Simulation summary

formula, space group, case, experimental value, method, remark, result
tetragonal AlNi3Pt4, I4/mmm, -, -, PBEsol, -, cell volume per atom 13.1 A^3/atom
Cs2MoCl5, P4/mmm, -, -, r2SCAN, not the ground state, net magnetization 0.38 μB/atom
BaSrSn2Te4, P2/m, -, -, PBEsol, -, min. optical phonon freq. at Γ (imag. as negative) 37.61 cm-1
tetragonal CuInGeS4, I-4, -, -, LDA, -, heat of formation -0.53 eV atom⁻¹
trigonal RuCoPbO6, P312, -, -, r2SCAN, -, heat of formation -1.11 eV atom⁻¹
rhombohedral SrLaPSe, R3m, "(0001) biaxial strain, ε = -0.8%", -, r2SCAN, -, calculated energy gap 1.28 eV
rhombohedral InTe, R3m, -, "InTe (I4/mcm): hole mobility 35 cm²/(V s) (single crystal, 7.5e+19 carriers per cm³, in the basal plane, 300 K, Hall mobility, Hall effect and resistivity along [110]), hole mobility 10 cm²/(V s) (single crystal, 7.5e+19 carriers per cm³, 300 K, Hall mobility, Hall effect and resistivity along c), hole mobility 150 cm²/(V s)", PBEsol on HSE06 bands with spin–orbit coupling, -, "hole mobility in the ab plane at room temperature 156.2 cm² V⁻¹ s⁻¹; μh,c (300 K) 724.1 cm² V⁻¹ s⁻¹; mean μp within the strained plane at room temperature 156.2 cm² V⁻¹ s⁻¹; hole mobility μ⊥ at room temperature (perpendicular to the strain plane) 724.1 cm² V⁻¹ s⁻¹"
CaLaZnSbO6, Cm, -, -, PBEsol+U, -, electron effective mass 0.44 m0
tetragonal Hf2GaSb3, P-4m2, under an applied pressure of 1.5 GPa, -, r2SCAN, -, electronic DOS in a window of about ±0.2 eV centered on the Fermi energy 0.336 states/eV per atom
HfSiC2, Pmn21, -, -, HSE06, -, calculated energy gap 0.00 eV
CsRb3K2Tl2Te4, Pm, -, -, PBE0-1/3, -, B0 11 GPa
BaPb3S4, Cmmm, -1.6% uniaxial strain along [010], -, PBEsol, -, "energy relative to the unstrained structure 3.086 meV per atom; uniaxial stress (+ tensile, − compressive) -2.348 GPa"
CoSn2, I4/mcm, -, volume 18.42 Å³/atom (diffraction), r2SCAN, -, cell volume per atom 18.0 A^3/atom
tetragonal CaC4S4, I4_1/amd, -, -, r2SCAN+D3(BJ), without LO-TO splitting, highest optical phonon frequency at Γ 2191 cm-1
Ca2N2S, C2/c, "+1.6% uniaxial strain along [010], other dimensions held", -, HSE06, -, "energy relative to the unstrained structure 0.892 meV per atom; uniaxial stress (+ tensile, − compressive) 1.009 GPa"
orthorhombic BrF5, Cmc2_1, -, -, r2SCAN+D3(BJ), doubtful: two programs disagree under rVV10, mean nearest-neighbour (NN) spacing 1.769 Å
orthorhombic ordered In0.4Ga0.4Al0.2As, Imm2, -, -, r2SCAN+D3(BJ), -, cell volume per atom 24.6 A^3/atom
rhombohedral ordered Cd0.125Hg0.5Zn0.375Se, R3m, -, -, PBEsol, -, GH 17.60 GPa; E_Hill 47.69 GPa; elastic stiffness constant C11 79.58 GPa; elastic stiffness constant C12 40.34 GPa; elastic stiffness constant C13 39.61 GPa; elastic stiffness constant C33 97.11 GPa
rhombohedral Lu2BiTe, R-3m, -, -, SevenNet-l3i5 (machine-learned potential), -, GH 19.72 GPa; E_Hill 51.96 GPa; elastic stiffness constant C11 76.93 GPa; elastic stiffness constant C12 30.56 GPa; elastic stiffness constant C13 40.30 GPa; elastic stiffness constant C33 54.10 GPa
trigonal LiAu2ZnAl, P3m1, -, -, r2SCAN-L, -, cell volume per atom 17.2 A^3/atom
tetragonal Sc3CuNi2, P4/mmm, -, -, vdW-DF, -, heat of formation -0.44 eV atom⁻¹
tetragonal HfNiSi, I4/mmm, -, -, r2SCAN, -, electronic DOS in a window of about ±0.2 eV centered on the Fermi energy 0.600 states/eV per atom; Drude plasma energy ħω_p averaged over directions 4.257 eV; ab-plane unscreened plasma frequency 3.408 eV; Drude plasma energy ħω_p along the c axis 5.580 eV; (ρλ)_avg over directions 11.00 10⁻¹⁶ Ω m²; ab-plane ρ × λ 14.25 10⁻¹⁶ Ω m²
tetragonal Sc2CuSn, P4/mmm, -, -, SevenNet-0 (machine-learned potential), doubtful: it relaxed to a cell whose proportions differ from the given one's by over 8%, B0 83 GPa
monoclinic Sc6Sn2SiTe3, C2/m, under an applied pressure of 1.5 GPa, -, r2SCAN, -, a-axis lattice constant 7.073 Å; b lattice parameter 12.23 Å; unit cell dimension c 7.162 Å; ρ 5.209 g/cc; mean nearest-neighbour (NN) spacing 2.809 Å; min. Sn–1NN distance 2.863 Å
tetragonal Si3CGe2, I-4m2, -, -, LDA, -, electronic DOS in a window of about ±0.2 eV centered on the Fermi energy 0.080 states/eV per atom
Ti3Ru2Cu, P4/mmm, -, -, PET-MAD-S 1.6 (machine-learned potential), -, heat of formation -0.56 eV atom⁻¹
Cu3Au-type NbIr3, -, -, -, r2SCAN, -, electronic DOS in a window of about ±0.2 eV centered on the Fermi energy 0.347 states/eV per atom; mean Fermi speed 6.524 10⁵ m/s; GH 217.7 GPa; E_Hill 538.3 GPa; elastic stiffness constant C11 560.1 GPa; elastic stiffness constant C12 230.7 GPa
rhombohedral GaAl5N5Sb, R3, -, -, r2SCAN, -, B0 147 GPa
monoclinic ordered Al2As0.5Sb0.5Bi, P2/m, under an applied pressure of 1 GPa, -, LDA, -, electronic DOS in a window of about ±0.2 eV centered on the Fermi energy 0.432 states/eV per atom
rhombohedral Hf2GaGe3, R-3m, -, -, PBEsol, doubtful: the cell is unstable against strain in DFT, elastic stiffness constant C11 95.55 GPa; elastic stiffness constant C12 108.1 GPa; elastic stiffness constant C13 78.23 GPa; elastic stiffness constant C33 195.3 GPa; elastic stiffness constant C44 9.95 GPa
NiAl4Pb, P4/mmm, -, -, LDA, -, cell volume per atom 18.5 A^3/atom
monoclinic InGa3NAs3, Pm, "(010) biaxial strain, ε = +2%", -, AM05, -, electronic DOS in a window of about ±0.2 eV centered on the Fermi energy 0.070 states/eV per atom